Calculated properties

- B20 cobalt monosilicide in P2$_1$3: GFN1-xTB (tight binding) shear modulus (Hill average) 74.06 GPa, Young's modulus (Hill average) 197.2 GPa, elastic constant C11 316.3 GPa, elastic constant C12 134.2 GPa, elastic constant C44 64.49 GPa, Poisson's ratio (Hill average) 0.331 [measured: C11 = 345.3 GPa (single crystal, 300 K), C12 = 131.3 GPa (single crystal, 300 K), C44 = 115.9 GPa (single crystal, 300 K)]
- Pt$_2$CuAl in P4/mmm, +1.5% uniaxial deformation along [110]: TPSS density of states within about 0.2 eV of the Fermi level 0.179 states/eV per atom, mean Fermi velocity 6.379 10⁵ m/s
- CdP$_2$ (cadmium diphosphide) in I4$_1$22, [110]–[001] shear strain: +4.5%: PBE mean electron effective mass 0.31 electron masses
- ZnCuRh$_4$O$_8$ in F$\bar{4}$3m, -3.6% (111) biaxial strain: PBEsol density of states within about 0.4 eV of the Fermi level 0.392 states/eV per atom
- ZrTi$_5$N$_6$ in C2/m, -3% (001) biaxial strain: r2SCAN density of states within about 0.4 eV of the Fermi level 0.381 states/eV per atom
- Co$_2$Ni$_3$Si$_{10}$ in R$\bar{3}$m, +1.5% uniaxial deformation along [0001]: PBEsol mean transverse strain -0.359 %
- ordered InP$_{0.8}$Sb$_{0.2}$ in R3m, -3% (0001) biaxial strain: PET-OMat-S (machine-learned potential) energy relative to the unstrained cell 17.51 meV/atom, mean in-plane stress, positive in tension -3.402 GPa
- ScYSi$_2$O$_7$ in C2: PBE theoretical band gap 4.7 eV
- zinc-blende copper(I) bromide: rev-vdW-DF2 (remark: without LO-TO splitting) highest zone-center phonon frequency 126 cm⁻¹ [measured: highest zone-centre phonon = 135 cm⁻¹ (77 K, inelastic neutron scattering)]
- CoRuSi$_2$ in P4/mmm: PET-OMat-S (machine-learned potential) (remark: without LO-TO splitting) highest zone-center phonon frequency 454 cm⁻¹
- HfTi$_2$NiSi$_4$ in Pm, at 10 GPa: PBEsol (remark: doubtful) longest distance from Ti to its first shell of neighbours 2.818 Å
- MnFeNi$_6$ in P4/mmm, +1.6% uniaxial deformation along [001]: WC net magnetic moment 1.2 μB per atom